First-principles data

* HfC [No. 194], (0001) facet, slab thickness = 11.6 Å: r²SCAN ionization energy 4.0 eV
* ZrMoN₂ [No. 187]: PBEsol bulk modulus 294 GPa
* Ta₃NbN₄ [No. 5]: PBE longitudinal speed of sound in a polycrystal 7.089 km/s, transverse speed of sound in a polycrystal 4.340 km/s, elastic Debye temperature 642.7 K
* NbTaTi2Si4 [Pmmm], Al substituting for Si (site 2 of 2), 1 in 16: r²SCAN density of states within about 0.4 eV of the Fermi level 0.467 states/eV per atom
* Heusler-type Mn₃Si: PBEsol (remark: doubtful) volume 11 Å³/atom; vs lab value: volume 11.71 Å³/atom (diffraction)
* In₃PSb₂ [No. 25]: SevenNet-l3i5 (machine-learned potential) shear modulus (Hill average) 17.46 GPa, Young's modulus (Hill average) 46.14 GPa, highest zone-centre vibration of the computed cell 297.0 cm⁻¹, Poisson's ratio (Hill average) 0.321, Vickers hardness (empirical estimate) 2.637 GPa, longitudinal speed of sound in a polycrystal 3.572 km/s
* hexagonal Gd₂O₃ [No. 164]: MACE-MPA-0 (machine-learned potential) volume 14 Å³/atom; vs lab value: Gd2O3 (Ia-3): volume 15.70 Å³/atom (diffraction)
* Nb₄CN [No. 11], (010) facet, slab thickness = 7.8 Å: PBEsol density of states within about 0.2 eV of the Fermi level 0.772 states/eV per atom
* WFeCo₂P₂ [No. 31]: MACE-MPA-0 (machine-learned potential) (remark: without LO-TO splitting) highest zone-center phonon frequency 417 cm-1
* TiRuO4 [Cmmm], (100) surface, 9.7 Å film: WC (remark: doubtful: it includes the strain energy of another functional's geometry) surface energy 1.2 J/m2
* HgZnO₂ [No. 65], (110) facet, slab thickness = 18.3 Å: r²SCAN (remark: doubtful: it includes the strain energy of another functional's geometry) surface energy 0.3 J/m2
* CuSnO2 [P4mm], sheet, 2 layers: PBE+D3(BJ) work function 5.1 eV
* Fe₂SSe [No. 99], atomically thin sheet, 3-layer: rev-vdW-DF2 (remark: doubtful) work function 4.6 eV
* KAgBr₂ [No. 164], (10-10) facet, slab thickness = 3.7 Å: HSE06@PBE ionization energy 6.3 eV
* Ga2Al2P3As [Amm2], neutral As vacancy, 32-atom cell, from the pure elements: LDA (remark: doubtful: it includes the strain energy of another functional's geometry) formation energy 3.6 eV
* lonsdaleite (C) [P63/mmc], P substituting for C, 1 in 48: PBEsol substitution energy 5.9 eV